Sn2ZrS3Se3 (space group P3m1); rev-vdW-DF2; mass density: 4.993 g/cm^3; mean nearest-neighbour (NN) spacing: 2.644 angstrom; cell length a: 3.750 angstrom; c lattice constant: 18.07 angstrom; average nearest-neighbor distance at the 6-coordinate Zr site: 2.639 angstrom
Hf2Mo3N5 (space group I4/mmm); GGA-PBEsol; mass density: 11.26 g/cm^3; mean nearest-neighbour (NN) spacing: 2.131 angstrom; cell length a: 3.086 angstrom; c lattice constant: 22.14 angstrom; average nearest-neighbor distance at the 6-coordinate Mo site: 2.207 angstrom
Sn2PbSi (space group P3m1); GGA-PBE; mass density: 5.883 g/cm^3; mean nearest-neighbour (NN) spacing: 2.714 angstrom; cell length a: 4.509 angstrom; c lattice constant: 7.579 angstrom; average nearest-neighbor distance at the 4-coordinate Pb site: 2.890 angstrom
NiAs (space group P63/mmc), wurtzite starting geometry; GGA-PBEsol; mass density: 6.717 g/cm^3; mean nearest-neighbour (NN) spacing: 2.300 angstrom; cell length a: 3.983 angstrom; c lattice constant: 4.808 angstrom; min. NN distance for Ni: 2.300 angstrom; vs lab value: density = 7.78 g/cm³ (nickeline, specific gravity), a = 3.62, c = 5.04 Å (NiAs type)
Tl2TiF6 (space group P-3m1); r²SCAN; mass density: 6.570 g/cm^3; mean nearest-neighbour (NN) spacing: 2.107 angstrom; cell length a: 5.917 angstrom; c lattice constant: 4.756 angstrom; average nearest-neighbor distance at the 12-coordinate Tl site: 3.006 angstrom; vs lab value: a = 5.961, c = 4.856 Å (powder X-ray diffraction)
CrSr2GeO6 (space group Fm-3m); r²SCAN; mass density: 5.883 g/cm^3; mean nearest-neighbour (NN) spacing: 2.059 angstrom; cell length a: 7.646 angstrom; average nearest-neighbor distance at the 6-coordinate Ge site: 1.893 angstrom
CsCl-type NiTi; GGA-PBEsol; mass density: 6.771 g/cm^3; mean nearest-neighbour (NN) spacing: 2.570 angstrom; cell length a: 2.968 angstrom; average nearest-neighbor distance at the 8-coordinate Ni site: 2.570 angstrom; vs lab value: density = 6.45 g/cm³ (austenite, typical value for wire), a = 3.01 Å (B2, approximate value, 50 at.% Ni)
Bi2SnSe4 (space group Cmme); GGA-PBEsol; mass density: 7.105 g/cm^3; mean nearest-neighbour (NN) spacing: 2.905 angstrom; cell length a: 8.304 angstrom; unit-cell edge length b: 11.59 angstrom; c lattice constant: 8.278 angstrom
Sn2SbNbO6 (space group P4/mmm); GGA-PBE; mass density: 6.345 g/cm^3; mean nearest-neighbour (NN) spacing: 2.215 angstrom; cell length a: 4.149 angstrom; c lattice constant: 8.332 angstrom; average nearest-neighbor distance at the 6-coordinate Sb site: 2.115 angstrom
GaF3 (space group R-3c); GGA-PBE; mass density: 4.204 g/cm^3; mean nearest-neighbour (NN) spacing: 1.920 angstrom; cell length a: 5.115 angstrom; c lattice constant: 13.26 angstrom; average nearest-neighbor distance at the 6-coordinate Ga site: 1.920 angstrom; vs lab value: density = 4.47 g/cm³ (rhombohedral), a = 5.012, c = 12.99 Å (293 K, diffraction)
Sc2YN3 (space group Immm); GGA-PBEsol; mass density: 4.998 g/cm^3; mean nearest-neighbour (NN) spacing: 2.253 angstrom; cell length a: 3.247 angstrom; unit-cell edge length b: 4.627 angstrom; c lattice constant: 9.768 angstrom; average nearest-neighbor distance at the 6-coordinate Y site: 2.348 angstrom
HfWN2 (space group P-6m2); GGA-PBE; mass density: 12.75 g/cm^3; mean nearest-neighbour (NN) spacing: 2.109 angstrom; cell length a: 3.653 angstrom; c lattice constant: 4.399 angstrom; average nearest-neighbor distance at the 5-coordinate W site: 2.145 angstrom
LiCe2ZnIn2 (space group P-6m2); GGA-PBE; mass density: 6.793 g/cm^3; mean nearest-neighbour (NN) spacing: 2.886 angstrom; cell length a: 5.026 angstrom; c lattice constant: 6.505 angstrom; average nearest-neighbor distance at the 14-coordinate Ce site: 3.320 angstrom
B2 NiMn (space group Pm-3m); GGA-PBEsol; mass density: 7.945 g/cm^3; mean nearest-neighbour (NN) spacing: 2.489 angstrom; cell length a: 2.874 angstrom; average nearest-neighbor distance at the 8-coordinate Ni site: 2.489 angstrom; vs lab value: a = 2.98 Å (diffraction)
SnLiMg (space group F-43m); GGA-PBEsol; mass density: 3.877 g/cm^3; mean nearest-neighbour (NN) spacing: 2.753 angstrom; cell length a: 6.357 angstrom; average nearest-neighbor distance at the 8-coordinate Li site: 2.753 angstrom
AlTlPAs (space group P3m1); GGA-PBE; mass density: 5.446 g/cm^3; mean nearest-neighbour (NN) spacing: 2.520 angstrom; cell length a: 4.147 angstrom; c lattice constant: 6.905 angstrom; average nearest-neighbor distance at the 4-coordinate Tl site: 2.642 angstrom